DFT results

[PBE] ZnSnO₃ (space group R32, No. 155): theoretical density = 6.537 g/cm3, mean NN distance = 2.051 Å, a = 5.330 Å, lattice parameter c = 14.38 Å, average nearest-neighbor distance at the 6-coordinate Zn site = 2.180 Å
[LDA+SOC] ordered GeSe₀.₅Te₀.₅, atomically thin sheet, -1% uniaxial strain in its plane, at right angles to a shortest lattice vector (remark: doubtful): electron effective mass = 0.17 m_e
[GFN1-xTB (tight binding)] ordered Ga₀.₂₅Al₀.₇₅As (space group Cm, No. 8), +4.5% shear strain between [001] and [010]: total energy per atom referenced to zero strain = 3.938 meV/atom, shearing stress (τ) = 1.259 GPa
[MACE-MPA-0 (machine-learned potential)] Fe3Rh3AsP2 (space group Pm) (remark: without LO-TO splitting): ω_max(Γ) = 368 1/cm
[PBE+D3(BJ)] ZrGeTe (space group P4/nmm, No. 129), -1.2% uniaxial strain along [001]: mean atomic volume = 21 Å³ per atom [expt.: unstrained ZrGeTe (P4/nmm): volume 21.42 Å³/atom (diffraction)]
[rigid-ion Morse (force field)] ordered Mg₀.₇₅Zn₀.₂₅O (space group C2/m, No. 12): Voigt–Reuss–Hill shear modulus = 103.6 GPa, E_VRH = 259.2 GPa
[rVV10] ReNa₂Cl₆ (space group R3̄, No. 148) (remark: not the ground state): B_0 = 19 GPa
[LDA] Lu₂O₃ (space group P3̄m1, No. 164): theoretical density = 11.17 g/cm3, mean NN distance = 2.174 Å, a = 3.503 Å, lattice parameter c = 5.566 Å, average nearest-neighbor distance at the 7-coordinate Lu site = 2.269 Å [expt.: Lu2O3 (cubic, Ia-3): density 9.42 g/cm³ (293 K)]
[GFN1-xTB (tight binding)] ordered InP₀.₇₅As₀.₂₅ (space group R3m, No. 160), +2% biaxial strain in the (0001) plane: total energy per atom referenced to zero strain = 7.188 meV/atom, average in-plane stress (tensile positive) = 2.121 GPa
[LDA] B2 MgSc (space group Pm-3m), on the lattice of MgLu: mean NN distance = 3.131 Å, average nearest-neighbor distance at the 8-coordinate Sc site = 3.131 Å
[PBEsol] In₂GaNAs₂ (space group P3m1, No. 156): ΔE_f = 0.1 eV/atom
[PBEsol] CoNiAl2 (space group P4/mmm), +3% biaxial strain in the (001) plane, other dimensions held (remark: doubtful): total energy per atom referenced to zero strain = 20.22 meV/atom